DFT results

When Sn₂CdSe₃ (P3̄m1) is calculated with r2SCAN, the density ρ is 6.264 g/cc, the average distance from each atom to its closest neighbor is 2.938 Å, the a is 4.200 Å, the c lattice constant is 10.18 Å and the average of the 6 shortest interatomic distances from the Cd site is 2.881 Å.

When InZnHf₄N₂ (P6̄m2) is calculated with r2SCAN, the bulk resistivity at room temperature is 48.9 μΩ·cm.

Experiment gives GaS (P63/mmc) a volume of 21.57 Å³/atom (diffraction). When 2H-gallium(II) sulfide is calculated with LDA, the mean atomic volume is 20.7 Å3/atom.

When Ba₂SeSI₂ (C2) is calculated with evGW@r2SCAN, the computed bandgap energy is 3.38 eV.

We ran r2SCAN+D3(BJ) on H₂InBr₅ (P1) and found that its lowest optical phonon frequency at Γ (imaginary shown as negative) is 23.59 1/cm.

We ran LDA on V₃CN₂ (Ima2) (remark: doubtful: it includes the strain energy of another functional's geometry) and found that its formation enthalpy is -1.12 eV/atom.

When TiTa₃C₂ (Pm) is calculated with PET-OMAD-S (machine-learned potential), the formation enthalpy is -0.69 eV/atom.

We ran PBEsol on FePtAl2 (P4/mmm) and found that its single-crystal elastic constant C13 is 146.8 GPa, its single-crystal elastic constant C33 is 332.4 GPa, its single-crystal elastic constant C44 is 120.0 GPa, its Hill-averaged Poisson ratio is 0.298, its longitudinal sound speed in the polycrystalline material is 5.722 km s⁻¹ and its S-wave velocity of the polycrystalline material is 3.068 km s⁻¹.

We ran PET-OMat-S (machine-learned potential) on Zn₂OSe (I4̄2d) and found that its compression modulus is 86 GPa.

When Pt₃Ir (I4/mmm) is calculated with r2SCAN, the basal-plane ρλ is 4.582 10⁻¹⁶ Ω m² and the bulk resistivity × MFP, c direction is 6.101 10⁻¹⁶ Ω m².

When TaHf₅ (P6̄2m) is calculated with HSE06, the mean atomic volume is 21.9 Å3/atom.

We ran RS-DDH on sodium gallate (I4̄2d) (-3% isotropic strain within the (100) plane) and found that its computed bandgap energy is 6.03 eV.

When Ag3TiRh4 (P4/mmm) is calculated with r2SCAN, the mean atomic volume is 15.2 Å3/atom.

We ran r2SCAN+rVV10 on VNi (Pm3̄m) and found that its mean atomic volume is 12.3 Å3/atom.

When ordered InP₀.₂₅As₀.₇₅ (Pmm2) is calculated with r2SCAN, the formation enthalpy is -0.39 eV/atom.

We ran r2SCAN on cesium hexafluoroosmate(V) (R3̄) (remark: doubtful: two programs disagree under PBEsol) and found that its mean atomic volume is 17.8 Å3/atom.

We ran r2SCAN on AgInSe2 (R3m) and found that its lowest optical phonon frequency at Γ (imaginary shown as negative) is 29.01 1/cm.

When NaAl2S3I (Cm) (-2.25% biaxial strain in the (001) plane, other dimensions held) is calculated with r2SCAN, the average distance from each atom to its closest neighbor is 2.344 Å, the shortest Na–X distance (X in the first shell) is 2.694 Å and the maximum distance from Na to its first-shell neighbors is 2.755 Å.

We ran revTPSS on SrCs₂H₄ (I4/mmm) and found that its mean atomic volume is 26.1 Å3/atom.

In experiments on unstrained LaTaO4 (monoclinic P21/c), the static permittivity is 21.2 (ceramic, 300 K, infrared reflectivity fit). We ran r2SCAN on orthorhombic lanthanum tantalate (uniaxial ε_[010] = +2%, ε⊥ = 0) and found that its ε(0) is 50.4.

We ran HSE06 on ordered Pd₃Te₁.₅Se₀.₅ (R3) and found that its computed bandgap energy is 0.00 eV.

When ordered GeS₁.₇₅Te₀.₂₅ (R3m) is calculated with PET-MAD-S 1.6 (machine-learned potential), the formation enthalpy is -0.21 eV/atom.

When GaTiSi (Cmcm) (-1.2% isotropic strain within the (001) plane) is calculated with PBEsol+DMFT, the largest local d moment surviving at long times in the paramagnet is 0.113 Bohr magnetons, the instantaneous d-shell moment (maximum over sites) is 1.636 Bohr magnetons and the effective mass enhancement is 1.126.

We ran SOGGA on CrBi₂CuO₆ (C2/m) (remark: doubtful) and found that its formation enthalpy is -1.28 eV/atom.